## BaPd2P4 (I4/mmm)
DFT-r2SCAN results
cell parameter a: 6.844 Å
lattice parameter c: 5.963 Å
mass per unit volume: 5.636 g/cc
average nearest-neighbour interatomic distance: 2.418 Å
minimum interatomic distance: 2.194 Å
experiment: a = 6.831, c = 5.936 Å (single crystal, single-crystal X-ray diffraction)

## Pt2 Sc1 Si2 (#129), Sn_Si (4-fold site), 1 in every 16 substituted
DFT-HSE06 results
electronic DOS in a window of about ±0.4 eV centered on the Fermi energy: 0.332 states/eV per atom

## Se6 Sn2 Ta1 (#12), two-dimensional crystal, 2 monolayers
DFT (LDA) results
electronic DOS in a window of about ±0.2 eV centered on the Fermi energy: 0.214 states/eV per atom

## Sc5In3N8 (Pmmm), neutral N vacancy (site 3 of 4), 32-atom cell
N12 results
theoretical largest spacing between adjacent energy levels near the Fermi level: 0.405 eV
theoretical highest occupied to lowest unoccupied eigenvalue gap: 0.000 eV

## YbCuBi (Cmc21), Zn substituting for Cu, 1 in 8
AM05 results
remark: doubtful
electronic DOS in a window of about ±0.4 eV centered on the Fermi energy: 0.212 states/eV per atom

## S3 Te1 Zn4 (#38), As_Te, 1 in every 4 substituted
DFT-r2SCAN results
cell parameter a: 3.846 Å
b: 7.877 Å
lattice parameter c: 11.24 Å
average nearest-neighbor distance at the 4-coordinate dopant site: 2.375 Å
per-atom volume change ΔV/V0: -1.935 %

## Ta3W2Mo (Cmmm), neutral Mo-on-Ta antisite (next to 2 Mo and 6 W), 36-atom cell, from the pure elements
PET-OMat-S (machine-learned potential) results
E_f: 0.05 eV

## PdAu3In3Sn3 (P3m1)
PET-OMat-S (machine-learned potential) results
C44: 20.53 GPa
VRH Poisson's ratio: 0.378
longitudinal wave velocity of the polycrystalline aggregate: 2.996 km/s
isotropic aggregate VS: 1.328 km/s
elastic Debye temperature θD: 154.9 K

## Ca2 S6 Sn1 Zr1 (#14), (010)-oriented surface, film thickness 3.5 Å
PBE0@PBE results
theoretical direct gap Eg,dir: 2.830 eV

## C2 Ti1 W1 (#157)
DFT-PBEsol results
electronic DOS in a window of about ±0.4 eV centered on the Fermi energy: 0.460 states/eV per atom

## C1 N2 Zr6 (#162), neutral C_i, simulation box of 27 atoms
DFT-r2SCAN results
electronic DOS in a window of about ±0.4 eV centered on the Fermi energy: 0.585 states/eV per atom

## tetragonal SrTiO3 (I4/mcm), F substituting for O (6-fold site), 1 in 24
SOGGA results
remark: doubtful
net spin magnetic moment per cell: 0.439 μ_B
maximum spin magnetic moment on a single atom: 0.071 μ_B

## Mo1 Nb1 W2 (#71), (010)-oriented surface, film thickness 4.5 Å
r2SCAN+SOC results
electron work function: 4.49 eV

## beta-Sr2SiO4, Be_Si, 1 in every 4 substituted
HSEsol results
theoretical largest spacing between adjacent energy levels near the Fermi level: 3.429 eV
theoretical highest occupied to lowest unoccupied eigenvalue gap: 2.494 eV
net spin magnetic moment per cell: 2 μ_B
maximum spin magnetic moment on a single atom: 0.619 μ_B

## HfCoSi (I4/mmm), (100) surface, 9.2 Å film
mBEEF results
theoretical band-gap energy: 0.00 eV

## Mn2Ga2Ge (P-3m1), (10-10) surface, 7.1 Å film
DFT-HSE06 results
electronic DOS in a window of about ±0.2 eV centered on the Fermi energy: 0.261 states/eV per atom
spin polarization around the Fermi energy: -1.85 %
maximum spin magnetic moment on a single atom: 3.914 μ_B

## Al5 As8 Ga3 (#6), neutral As_Ga (site 2 of 3), simulation box of 64 atoms
DFT-HSE06 results
theoretical largest spacing between adjacent energy levels near the Fermi level: 0.972 eV
theoretical highest occupied to lowest unoccupied eigenvalue gap: 0.972 eV

## La7Rh3 (P63mc), Ba substituting for La (site 2 of 3), 1 in 28
DFT-r2SCAN results
cell parameter a: 10.14 Å
lattice parameter c: 6.649 Å
average nearest-neighbor distance at the 2-coordinate dopant site: 3.122 Å
per-atom volume change ΔV/V0: 1.267 %

## NaFeGe2O6 (C2/c), (001) surface, 5.3 Å film
DFT-PBEsol results
remark: not the ground state
ionization potential (IP): 6.34 eV

## As4 Ca1 Hf1 Y2 (#10), Bi_Ca, 1 in every 4 substituted
PET-OMAD-S (machine-learned potential) results
ΔE_sub: 2.96 eV

## 1T-ZrTe2 (#164), Ti_Zr, doped with 11.1% titanium
SCAN results
electronic DOS in a window of about ±0.4 eV centered on the Fermi energy: 0.285 states/eV per atom

## Al2SnI2Br4 (P1)
DFT (LDA) results
remark: doubtful: it includes the strain energy of another functional's geometry
enthalpy of mixing ΔH_mix from the R3 end members Al2SnI6 and Al2SnBr6: 1.477 meV/atom

## Ba1 Ca1 O2 (#62)
DFT-HSE06 results
atomic volume: 17.6 A^3/atom

## La1 Mg1 N1 O1 (#26), neutral Va_N, simulation box of 32 atoms
vdW-DF2 results
net spin magnetic moment per cell: 0.999 μ_B
maximum spin magnetic moment on a single atom: 0.067 μ_B

## Mg1 Sn1 Zr1 (#129)
DFT (LDA) results
remark: doubtful: it includes the strain energy of another functional's geometry
ΔHf: -0.32 eV per atom

## Mo, (001) film, about 8 Å thick, with Nb for the outermost Mo
DFT-r2SCAN results
electronic DOS in a window of about ±0.2 eV centered on the Fermi energy: 0.964 states/eV per atom

## CrIn2SbO8 (Cmmm), S substituting for O (next to 1 Cr), 1 in 16
DFT-r2SCAN results
cell parameter a: 6.827 Å
b: 6.805 Å
lattice parameter c: 6.306 Å
⟨dNN⟩ at the dopant site: 2.137 Å
per-atom volume change ΔV/V0: 4.724 %

## Au1 Mn1 Pd14 (#123), Cu_Pd (site 3 of 5), 1 in every 28 substituted
HSE12s results
electronic DOS in a window of about ±0.4 eV centered on the Fermi energy: 0.419 states/eV per atom
spin polarization around the Fermi energy: -59.05 %
maximum spin magnetic moment on a single atom: 4.572 μ_B

## Pd1 Te2 Zr6 (#157)
DFT-HSE06 results
electronic DOS in a window of about ±0.4 eV centered on the Fermi energy: 0.498 states/eV per atom

## Ga4 Ir2 Ru1 Sr1 (#166), Ba_Sr, 1 in every 4 substituted
DFT-PBEsol results
electronic DOS in a window of about ±0.4 eV centered on the Fermi energy: 0.441 states/eV per atom

## Mo3 Ta4 (#160), (11-20)-oriented surface, film thickness 6.8 Å
DFT-HSE06 results
remark: doubtful: it includes the strain energy of another functional's geometry
surface energy σ: 2.97 J m-2

## Pb7 Se2 Te5 (#2), neutral Se_Te (site 1 of 3), simulation box of 28 atoms
DFT (LDA) results
theoretical largest spacing between adjacent energy levels near the Fermi level: 0.489 eV
theoretical highest occupied to lowest unoccupied eigenvalue gap: 0.489 eV